DFT results

DFT (PBEsol) gives Cs2LiMnF6 in Fm-3m a computed band gap of 0.0 eV.
PBE0 gives MgS in F-43m a computed band gap of 5.2 eV.
DFT (LDA) predicts that ClFHTl in Ima2, orthorhombic has a computed band gap of 2.6 eV.
DFT (PBEsol) gives Ba2O4Ti in I4/mmm, tetragonal a computed band gap of 1.8 eV.
DFT (r2SCAN) gives LiAu2P2 in I4/mmm a computed band gap of 0.0 eV.
GW (G₀W₀@PBE) predicts that SnGeS2 in Pmn21 has a computed band gap of 1.0 eV.
hybrid DFT (HSE06) predicts that a free-standing 2D crystal of CdGeSe2 has a computed band gap of 0.7 eV.
HSE06@PBE gives Ba3CaO9Ta2 in P63/mmc, hexagonal a computed band gap of 5.4 eV.
HSE06@PBE gives CdCs2O6Se2 in R-3m, rhombohedral (-1.5% biaxial strain parallel to (10-10)) a computed band gap of 5.6 eV.
PBE0 gives AgI in Fm-3m, cubic a computed band gap of 2.1 eV. Experiment gives AgI (cubic) a band gap of 2.8 eV.
DFT (LDA) predicts that tetragonal Si2W (-1% biaxial strain parallel to (001)) has a computed band gap of 0.0 eV. Experimentally, Si2W (hexagonal, P6222) has a band gap of 0.4 eV (film, resistivity vs temperature).
DFT (LDA) predicts that S in P3121, trigonal (+1.6% biaxial strain parallel to (11-20)) has a computed band gap of 1.5 eV. In the lab, unstrained S (native sulfur, Fddd) shows a band gap of 2.6 eV (approximate).
PBE0 gives hexagonal diamond Si in P63/mmc a computed band gap of 1.7 eV. Measurements on it find a band gap of 1.2 eV (4-layer polytype, optical transmission).
GFN1-xTB (tight binding) gives ordered Sn0.125Si0.875C in P3m1, trigonal a computed band gap of 2.0 eV.
HSE06@PBE gives Zn4S3Te in Cm (-1% biaxial strain in the (001) plane) a computed band gap of 1.7 eV.
PW91 predicts that CdMnTe2 in P3m1 (on the lattice of CdZnTe2) (remark: doubtful: the gap is so narrow that the bands may be crossed or inverted) has a computed band gap of 0.1 eV. Measurements on unstrained CdMnTe2 (alloy, F-43m) find a band gap of 2.2 eV (293 K, optical absorption edge).